Computed values

- Mg4Ir7As6 (Im-3m): PBE volume 16.1 Å³ per atom [measured: volume 15.53 Å³/atom (diffraction)]
- Co7Mn2Se8 (R3m): r2SCAN net magnetic moment 0.18 μB per atom
- Li3NbO4 (P63mc): HSE06 computed least direct gap 7.03 eV
- K2O10S3 (C2): r2SCAN+rVV10 computed band gap 5.59 eV
- CrAsS (P213): r2SCAN volume 17.6 Å³ per atom
- HfN2Sr (P4/nmm): r2SCAN net magnetic moment 0.00 μB per atom
- CrMnO4 (Pc): r2SCAN+U formation energy -1.91 eV per atom
- I3N2NaSr4 (R3m): r2SCAN formation energy -1.32 eV per atom
- Bi5Ca3Nb (P63/mcm): r2SCAN net magnetic moment 0.00 μB per atom
- Pd(BF4)F (P21): r2SCAN density 3.35 g/cm³, energy above competing phases 22 meV/atom, cohesive energy 4.40 eV/atom
- Li3U4O12 (R3): r2SCAN density 7.60 g/cm³, energy above competing phases 23 meV/atom, cohesive energy 6.38 eV/atom
- BaCrHO2 (Amm2): r2SCAN density 5.71 g/cm³, cohesive energy 4.81 eV/atom
- Ca2O8Zr3 (R-3m): HSE06 volume 14.4 Å³ per atom
- rock-salt CoO (Fm-3m), transition: Néel: r2SCAN linear response, mean field mean-field Néel temperature by linear response 490 K
- Hf3Ni2Si4Ti (Cm): r2SCAN bulk modulus 174 GPa
- NiIr2 (P4/mmm): r2SCAN volume 13.1 Å³ per atom
- Fr2Se2 (P-62m): r2SCAN+rVV10 density 5.53 g/cm³, energy above competing phases 24 meV/atom
- ScAl3C3 (P63/mmc): r2SCAN formation energy -0.49 eV per atom
- Cu3NaS3 (P-6m2): PBEsol net magnetic moment 0.00 μB per atom
- CoP2 (Pnnm), spin-paired calculation: PBE formation energy -0.53 eV per atom
- HfNiO8Ta2 (Cm): PBE density 7.31 g/cm³, energy above competing phases 57 meV/atom, cohesive energy 6.97 eV/atom
- EuN4Nb2Ti (P-3m1): r2SCAN bulk modulus 257 GPa
- Ni2Sb3V (Cmcm): r2SCAN+rVV10 formation energy -0.24 eV per atom
- Br6CuK2Mn (P21/c): r2SCAN+U+rVV10 net magnetic moment 0.40 μB per atom
- Br6IrLiRb2 (P-3m1): HSEsol computed least direct gap 3.09 eV, computed band gap with spin-orbit coupling 2.94 eV, density 4.76 g/cm³, energy above competing phases -17 meV/atom
- InK2ScSe4 (P2/m): r2SCAN+rVV10 computed band gap 1.11 eV
- CuSe2Y (P21/c): r2SCAN+D4 formation energy -1.43 eV per atom
- SrAgAs (P63/mmc): HSE06 formation energy -0.89 eV per atom
- BaF3NbO2 (P4/nmm): r2SCAN+rVV10 net magnetic moment 0.00 μB per atom
- Br3INb (C2/m): r2SCAN volume 33.3 Å³ per atom
- Al2CeEuO6 (Fm-3m): PBE bulk modulus 191 GPa
- Al5Ge2Ti3 (I4/mmm): r2SCAN formation energy -0.41 eV per atom